Calculated properties

[HSE06@PBE] ordered Hf0.25Zr0.75O2 (I-42m), neutral native Zr interstitial, 24-atom supercell: theoretical widest band gap in the vicinity of the Fermi level = 3.497 eV, theoretical E_LUMO − E_HOMO = 1.162 eV
[GGA-PBEsol] cubic BaF2, La dopant on a Ba site, on 1 of 8 sublattice sites: theoretical widest band gap in the vicinity of the Fermi level = 6.245 eV, theoretical E_LUMO − E_HOMO = 0.000 eV; vs experiment: undoped BaF2 (fluorite, Fm-3m): band gap = 10.59 eV (low temperature)
[optB88-vdW] ordered KTa0.5Nb0.5O3 (P4mm): theoretical widest band gap in the vicinity of the Fermi level = 1.506 eV, theoretical E_LUMO − E_HOMO = 1.506 eV; vs experiment: KTa0.5Nb0.5O3 (alloy): band gap = 3.6 eV
[HSE06@PBE] MgH2MoO5 (P-1), neutral Mo vacancy defect, 36-atom supercell: theoretical widest band gap in the vicinity of the Fermi level = 4.294 eV, theoretical E_LUMO − E_HOMO = 4.294 eV
[PBE+D3(BJ)] Se (P3121): theoretical widest band gap in the vicinity of the Fermi level = 0.460 eV, theoretical E_LUMO − E_HOMO = 0.460 eV; vs experiment: band gap = 1.8 eV (0 K)
[r²SCAN] Ga2SeS (P-6m2): theoretical widest band gap in the vicinity of the Fermi level = 1.443 eV, theoretical E_LUMO − E_HOMO = 1.443 eV
[DFT-LDA] ZrSnS3Se (P3m1), Bi dopant on a Sn site, on 1 of 4 sublattice sites (remark: doubtful): theoretical widest band gap in the vicinity of the Fermi level = 0.299 eV
[HSE06+D3(BJ)] cubic Na3Bi, Sb dopant on a Bi site, on 1 of 8 sublattice sites: theoretical widest band gap in the vicinity of the Fermi level = 0.222 eV, theoretical E_LUMO − E_HOMO = 0.222 eV; vs experiment: Na3Bi (6-layer polytype, P63/mmc): band gap = 0.07 eV (film, 3 layers, 4.5 K, scanning tunnelling spectroscopy)